Simulation summary

In2Al5As7 (I-4m2), +3% biaxial strain in the (110) plane by PBEsol -> strain perpendicular to the (110) plane -3.216 %
stibiocolumbite (SbNbO4), +1% biaxial strain in (001), no Poisson relaxation by r²SCAN -> min. optical phonon freq. at Γ (imag. as negative) 37.04 1/cm, ε_∞ (isotropic average) 5.489, n_∞ (orientational average) 2.343 [experimental value: unstrained SbNbO4 (stibiocolumbite, Pna21): refractive index = 2.42 (at 589 nm, least principal value)]
WReS4 (P21/m), at 6 GPa by PBE+D3(BJ) -> cell length a 5.611 Å, length of lattice vector b 3.120 Å, c-axis lattice parameter 11.24 Å, crystal density 8.495 g cm⁻³, mean nearest-neighbour distance 2.375 Å, avg. NN distance at the S site (3 neighbors) 2.402 Å
Sr2RuSnO6 (P4/mmm) by PBE -> ΔH_f -2.0 eV atom⁻¹
Mg2SiO4 (Fd-3m) by PBE0 -> computed energy gap 7.4 eV [experimental value: Mg2SiO4 (forsterite, Pnma): optical gap = 7.5 eV (single crystal, onset of absorption, possibly excitonic, band gap may be higher, optical transmission)]
CsHgBr3 (Pm-3m), [111] axis strained by -3%, remaining dimensions unchanged by HSE06 -> computed energy gap 0.0 eV [experimental value: unstrained CsHgBr3 (trigonal noncentrosymmetric, P32): band gap = 3.0 eV (powder, UV-vis diffuse reflectance)]
YSc2N3 (P-3m1) by PBE -> min. optical phonon freq. at Γ (imag. as negative) 143.7 1/cm
Sc2InGaO6 (R3) by PBEsol -> Voigt–Reuss–Hill shear modulus 76.44 GPa, Young's modulus (Voigt–Reuss–Hill average) 201.5 GPa, elastic stiffness c11 315.4 GPa, elastic stiffness c12 156.7 GPa, elastic stiffness c13 121.0 GPa